Computed values

Within AM05, Mg5RhIn2 in Amm2 is found to have a volume per atom of 19.3 Å^3/atom.
Hf2Ni in I4/mcm was studied in GGA-PBEsol, where its volume per atom equals 17.2 Å^3/atom. As measured, it has a volume of 17.95 Å³/atom (diffraction).